DFT results

| Crystal | Symmetry | System | lab value | Functional | Remark | top zone-centre optical mode [cm-1] |
|---|---|---|---|---|---|---|
| tetragonal EuGa6Ni | P4/mmm, no. 123 | - | - | HSE06 hybrid DFT | without LO-TO splitting | 263 |
| tetragonal C2CrSc | P4/nmm, no. 129 | - | - | PET-OMat-S (machine-learned potential) | without LO-TO splitting | 1228 |
| orthorhombic B4CrFe2Mg | Pmmm, no. 47 | - | - | GGA-PBEsol | without LO-TO splitting | 928 |
| trigonal CN3Ta3Ti | P3m1, no. 156 | - | - | MACE-MPA-0 (machine-learned potential) | without LO-TO splitting | 555 |
| monoclinic ordered LaAl0.75In0.25 | C2/m, no. 12 | - | - | GGA-PBEsol | without LO-TO splitting | 294 |
| tetragonal HfTa2Zn3 | P4/mmm, no. 123 | - | - | GGA-PBEsol | without LO-TO splitting | 219 |
| monoclinic C3La2Mo2 | C2/m, no. 12 | - | - | SevenNet-l3i5 (machine-learned potential) | without LO-TO splitting | 592 |
| 2H beta-CCuNS | - | -0.8% uniaxial deformation along [1-100] | unstrained CCuNS (3-layer polytype, R3m): highest zone-centre phonon 2173 cm⁻¹ (powder, Raman) | GGA-PBEsol | without LO-TO splitting | 2197 |
| orthorhombic Cu5Pd2Pt | Cmmm, no. 65 | - | - | EAM (force field) | without LO-TO splitting | 252 |
| Ti5WZn2 | I4/mmm | - | - | PET-OMAD-S (machine-learned potential) | without LO-TO splitting | 248 |
| tetragonal CoNi5Pt2 | I4/mmm, no. 139 | - | - | PET-OMat-S (machine-learned potential) | without LO-TO splitting | 264 |
| AgHf2N3 | P-3m1 | - | - | r2SCAN meta-GGA | without LO-TO splitting | 641 |
| tetragonal AgIr5 | P4/mmm, no. 123 | - | - | PET-OMAD-S (machine-learned potential) | without LO-TO splitting | 204 |
| thallous oxide | - | sheet | - | optB88-vdW | without LO-TO splitting | 385 |
| ZrRhPdAg | Pmmm | - | - | PET-OMat-S (machine-learned potential) | without LO-TO splitting | 202 |
| tetragonal Ag4F2S | I4/mmm, no. 139 | - | - | SevenNet-l3i5+D3(BJ) (machine-learned potential) | without LO-TO splitting | 359 |
| cubic Al3Np | Pm-3m, no. 221 | +3% uniaxial deformation along [110] | - | HSE06 hybrid DFT | not the ground state; doubtful; without LO-TO splitting | 264 |
| orthorhombic As2Au5Sn | Immm, no. 71 | - | - | GGA-PBEsol | without LO-TO splitting | 168 |
| rhombohedral strontium zincate | R-3m, no. 166 | - | - | GGA-PBEsol | without LO-TO splitting | 752 |
| trigonal BaCd2P2 | P-3m1, no. 164 | (11-20) biaxial strain, ε = +3% | unstrained BaCd2P2 (P-3m1): highest zone-centre phonon 262 cm⁻¹ (powder, Raman) | r2SCAN meta-GGA | without LO-TO splitting | 245 |
| cubic K3MoS4 | I-43m, no. 217 | - | - | MACE-MPA-0 (machine-learned potential) | without LO-TO splitting | 392 |
| rhombohedral HfMgO6Sc2 | R3, no. 146 | - | - | MACE-MPA-0 (machine-learned potential) | without LO-TO splitting | 650 |
| tetragonal CdLa2O2Sb2Zn | P-4m2, no. 115 | - | - | BEEF-vdW | without LO-TO splitting | 355 |
| Ag3CuIn2 | Amm2 | - | - | SevenNet-l3i5 (machine-learned potential) | without LO-TO splitting | 155 |
| rhombohedral C2HfN2Ti3 | R-3m, no. 166 | - | - | r2SCAN meta-GGA | without LO-TO splitting | 706 |
| NaCl-type neptunium monoarsenide | - | - | - | HISS | without LO-TO splitting | 197 |
| ZnMg4Se2Te3 | C2/m | - | - | PET-OMat-S (machine-learned potential) | without LO-TO splitting | 243 |
| hexagonal Ga2La | P6/mmm, no. 191 | - | - | r2SCAN meta-GGA | without LO-TO splitting | 246 |
| triclinic C6H4S4 | P-1, no. 2 | - | - | HSE06+D3(BJ) | doubtful: the cell isn't fully relaxed; without LO-TO splitting | 3251 |
| rhombohedral FeO6Sb2Sr | R3, no. 146 | - | - | GGA-PBEsol | without LO-TO splitting | 593 |
| trigonal Co8IrNi | P3m1, no. 156 | - | - | PET-OMat-S (machine-learned potential) | without LO-TO splitting | 287 |
| tetragonal AlCr7 | I4/mmm, no. 139 | - | - | SevenNet-0 (machine-learned potential) | without LO-TO splitting | 347 |